First-principles data

We ran PW91 on Cu6InSn in No. 123 (+1% biaxial strain in the (001) plane) and found that its volume per atom is 14.7 Å³ per atom.
When a nanosheet of GeBi2Te4 (+3% biaxial strain in its plane) is calculated with HSE06@PBE, the calculated minimum vertical band gap is 1.466 eV.
We ran PET-OMAD-S (machine-learned potential) on LiAuB2C2 in No. 44 and found that its volume per atom is 9.6 Å³ per atom.
We ran PBEsol on rock-salt sodium bromide in No. 225 (-1.2% biaxial strain in the (001) plane) and found that its hole effective mass (harmonic mean over directions) is 0.939 m₀, its ΔE vs. the undeformed cell is 1.291 meV/atom and its direction-averaged in-plane stress σip (positive for tension) is -0.669 GPa.
We ran r2SCAN on LaBiAl2O6 in No. 121 (+0.75% uniaxial strain along [100]) and found that its ΔE vs. the undeformed cell is 0.520 meV/atom and its longitudinal stress in uniaxial tension (+) or compression (−) is 2.305 GPa.
We ran MACE-MPA-0 (machine-learned potential) on Li2PbZrSe4 in No. 25 (at 2 GPa) and found that its volume per atom is 23.1 Å³ per atom.
When stishovite (SiO2) in P42/mnm (at 4 GPa) is calculated with PBEsol, the static k value is 10.2. As measured, SiO2 (phase not stated) at ambient pressure has a static permittivity of 4 (298 K).
When face-centered cubic elemental ruthenium is calculated with GFN1-xTB (tight binding), the volume per atom is 14.1 Å³ per atom. Experiment gives Ru (P63/mmc) a volume of 13.55 Å³/atom (diffraction).
When Hf3Zr3Al6C10 in No. 156 is calculated with r2SCAN, the volume per atom is 12.0 Å³ per atom.
When tetragonal perovskite CsAgF3 is calculated with PBE, the volume per atom is 19.0 Å³ per atom. In experiments on CsAgF3 (I4/mcm), the volume is 17.94 Å³/atom (diffraction).
We ran Tersoff (force field) on germanium in No. 139 and found that its compression modulus is 68 GPa. As measured, Ge (Fd-3m) has a bulk modulus of 77.8 GPa.
When CoPtNi2Si4 in No. 6 (+2.4% biaxial strain in the (001) plane) is calculated with GFN1-xTB (tight binding) (remark: doubtful: it relaxed to a cell whose proportions differ from the given one's by over 8%), the volume per atom is 14.3 Å³ per atom.
We ran r2SCAN on tapiolite-(Mn) (manganese(II) tantalate) and found that its maximum atom-resolved spin moment is 4.520 Bohr magnetons.
We ran MACE-MPA-0 (machine-learned potential) on Ge3Sn3N8 in No. 6 and found that its volume per atom is 14.9 Å³ per atom.
We ran PBEsol on Ca3CTe in Pm-3m (-1.5% uniaxial strain along [001]) and found that its frequency of the lowest Γ-point optical mode (negative values denote imaginary frequencies) is 78.09 cm-1.
When Y3Sc3InN7 in No. 160 (+3% uniaxial strain along [0001]) is calculated with PBE, the mean ε_trans is -0.516 %.
When CsGaF4 in No. 119 is calculated with PBE, the compression modulus is 12 GPa.
We ran LDA on TiSi3O8 in No. 12 (+1.5% biaxial strain in the (010) plane) and found that its calculated minimum vertical band gap is 1.657 eV.
When Sc2InAl2N5 in R-3m (R-3m order with 25% unlike pairs) is calculated with PET-OMat-S (machine-learned potential), the volume per atom is 10.6 Å³ per atom.
When zirconium(III) nitride in No. 194 is calculated with LDA, the density of states N(E) averaged over approximately EF ± 0.2 eV is 0.260 states/eV per atom.
We ran EAM (force field) on W2AuAl5 in No. 123 and found that its frequency of the lowest Γ-point optical mode (negative values denote imaginary frequencies) is 58.62 cm-1.
We ran PBEsol on 4H-zinc monoselenide (+2.4% biaxial strain in the (0001) plane) and found that its a is 4.079 angstrom, its c-axis lattice parameter is 12.86 angstrom, its ρ is 5.175 g/cc, its nearest-neighbor distance averaged over all atoms is 2.449 angstrom, its shortest Se nearest-neighbour distance is 2.446 angstrom and its longest Se bond length in the first coordination shell is 2.477 angstrom. In experiments on unstrained ZnSe (zincblende, F-43m), the density is 5.262 g/cm³.
We ran SCAN on BiTiO3 in Pm-3m and found that its density of states N(E) averaged over approximately EF ± 0.2 eV is 0.463 states/eV per atom.
We ran PET-MAD-S 1.6+D3(BJ) (machine-learned potential) on Ga3AlSbPAs2 in No. 6 (+1.5% biaxial strain in the (001) plane) and found that its ΔE vs. the undeformed cell is 4.536 meV/atom and its direction-averaged in-plane stress σip (positive for tension) is 2.059 GPa.